In experiments on PdGe (Pnma), the volume is 15.75 Å³/atom (diffraction). With r2SCAN, we obtain for palladium monogermanide (space group Cmcm, orthorhombic) a mean atomic volume of 17 Å³ per atom. With revTPSS, we obtain for nickel cobalt sulfide (space group Fd-3m, cubic) a density of states within about 0.4 eV of the Fermi energy of 0.548 states/eV per atom. With PBEsol, we obtain for Pd2Al (space group P63/mmc) a density of states within about 0.2 eV of the Fermi energy of 0.279 states/eV per atom, a polycrystalline shear modulus in the Voigt-Reuss-Hill approximation of 48.70 GPa, a Hill-averaged Young's modulus of 134.1 GPa, an elastic constant C11 of 267.2 GPa, an elastic constant C12 of 193.7 GPa and an elastic constant C13 of 104.4 GPa. As measured, TiSe2 (hexagonal, P-3m1) has a density of 5.26 g/cm³. With r2SCAN+rVV10, we obtain for titanium diselenide (space group R-3m, rhombohedral) a D_calc of 5.082 g/cm3, a ⟨d_NN⟩ of 2.551 Å, an a of 3.543 Å, a lattice parameter c of 37.12 Å and a ⟨d_NN⟩ (Ti site, 6-fold coordination) of 2.552 Å. Calculations on Co5CuTi6 (space group Cmmm) (on the lattice of Co5CuAl6) with BLYP yield a calculated energy band gap of 0.0 eV. Calculations on Cu2ZnGaTe4 (space group I-4) (+1% uniaxial strain along [100], other dimensions held) with HSE06 yield a calculated energy band gap of 0.0 eV. With MACE-MPA-0 (machine-learned potential), we obtain for BiInPd2Sn (space group C2/m, monoclinic) (remark: without LO-TO splitting) a highest optical phonon frequency at Γ of 164 cm⁻¹. With LDA, we obtain for sodium oxide (space group P42/mnm, tetragonal) an average electron effective mass of 0.28 m_e. With r2SCAN, we obtain for Ti2CuAl (space group Pmmm) (+1.5% biaxial strain in the (001) plane) a mean atomic volume of 15 Å³ per atom. Calculations on B7N3P3As (space group Imm2) (+0.8% uniaxial strain along [001]) with PET-OMAD-S+D3(BJ) (machine-learned potential) yield a mean atomic volume of 9 Å³ per atom. Calculations on H6MgPbSr (space group P3m1, trigonal) (+1.2% shear strain between [0001] and [1-100]) with PET-OMAD-S+D3(BJ) (machine-learned potential) yield a total energy per atom referenced to zero strain of 0.152 meV per atom and a shear stress σ_s of 0.373 GPa. With WC, we obtain for AlFeRu2 (space group Fm-3m, cubic) (spins up-up-down-down) (remark: doubtful) a ΔE vs. the FM-start solution of 78.64 meV per Fe atom. Calculations on CaFe7O12 (space group Im-3, cubic) (on the lattice of CaZn7O12) with r2SCAN yield a net spin moment of 1.4 μB per atom. With MACE-MPA-0 (machine-learned potential), we obtain for SbGaO3 (space group Pm-3m) a mean atomic volume of 12 Å³ per atom. With PBEsol, we obtain for GaPd4Pt4 (space group I4/mmm, tetragonal) a density of states within about 0.2 eV of the Fermi energy of 1.002 states/eV per atom, a polycrystalline shear modulus in the Voigt-Reuss-Hill approximation of 66.29 GPa, a Hill-averaged Young's modulus of 181.9 GPa, an elastic constant C11 of 334.1 GPa, an elastic constant C12 of 156.1 GPa and an elastic constant C13 of 213.2 GPa. Calculations on Pb2TiSnO6 (space group Fm-3m) with r2SCAN yield a calculated energy band gap of 3.1 eV. Calculations on Cd3Ni6TaV2 (space group Cmmm, orthorhombic) with PBEsol yield a calculated energy band gap of 0.0 eV. With HSE06+D3(BJ), we obtain for zirconium diselenide (space group R3m, rhombohedral) a mean atomic volume of 24 Å³ per atom. As measured, Ag2PdO2 (Immm) has a = 3.008, b = 4.555, c = 9.898 Å (diffraction, on the paper's own axes). With r2SCAN, we obtain for Ag2PdO2 (space group Immm) (+1% biaxial strain in the (010) plane) an a of 3.044 Å, a b-axis length of 4.522 Å, a lattice parameter c of 10.04 Å, a D_calc of 8.513 g/cm3, a ⟨d_NN⟩ of 2.136 Å and a shortest Ag nearest-neighbour distance of 2.262 Å. When Ag2GeS3 (Cmc21) is measured, the band gap is 1.98 eV (optical absorption edge). With SOGGA, we obtain for Ag2GeS3 (space group Cm, monoclinic) a calculated energy band gap of 0.0 eV. Calculations on Au2Ga2Pt3 (space group R-3m, rhombohedral) with HISS (remark: without LO-TO splitting) yield a highest optical phonon frequency at Γ of 218 cm⁻¹. With PET-OMat-S (machine-learned potential), we obtain for Ga3La2Zn5 (space group P-4m2, tetragonal) a polycrystalline shear modulus in the Voigt-Reuss-Hill approximation of 33.31 GPa, a Hill-averaged Young's modulus of 85.92 GPa, an elastic constant C11 of 111.8 GPa, an elastic constant C12 of 34.73 GPa, an elastic constant C13 of 56.77 GPa and an elastic constant C33 of 92.15 GPa. With LDA, we obtain for Ca4Se3 (space group R-3m, rhombohedral) (+0.5% biaxial strain in the (11-20) plane) a density of states within about 0.2 eV of the Fermi energy of 0.191 states/eV per atom. With PBEsol, we obtain for Cd3Al2P4 (space group C2/c) an average electron effective mass of 0.33 m_e.